formula	space group	case	functional	V/N [Å³/atom]	lab value
gamma-MoC	-	-	DFT (PBEsol)	10.2	-
Ruddlesden-Popper Cs2CdCl4	-	-	PET-OMat-S (machine-learned potential)	35.5	volume = 33.36 Å³/atom (diffraction)
ScAlN2	P4/nmm	+2.4% biaxial strain in the (001) plane	DFT (r2SCAN)	10.3	-
CdTe	-	+1% biaxial strain in the (001) plane	DFT-LDA	32.8	unstrained CdTe (F-43m): volume = 34.01 Å³/atom (diffraction)
cubic SrF2	-	-2.4% biaxial strain in the (001) plane	PET-OMat-S (machine-learned potential)	16.3	unstrained SrF2 (Fm-3m): volume = 15.54 Å³/atom (diffraction)
TiHfCN	#123	-	DFT (PBEsol)	10.8	-
Hf2TiC3	#164	-	PET-MAD-S 1.6 (machine-learned potential)	11.8	-
InP	-	at 1.5 GPa	PET-MAD-S 1.6+D3(BJ) (machine-learned potential)	24.8	InP (F-43m) at ambient pressure: volume = 25.41 Å³/atom (diffraction)
RhNiAl2	#123	-	DFT (PBEsol)	12.5	-
YAuSn	#186	-	PET-OMat-S (machine-learned potential)	23.9	volume = 22.87 Å³/atom (diffraction)
rutile-type SiO2	-	at 16 GPa	rigid-ion Morse (force field)	8.0	SiO2 (P42/mnm) at ambient pressure: volume = 7.75 Å³/atom (diffraction)
GaBPSb	#156	at 6 GPa	DFT (r2SCAN)	18.2	-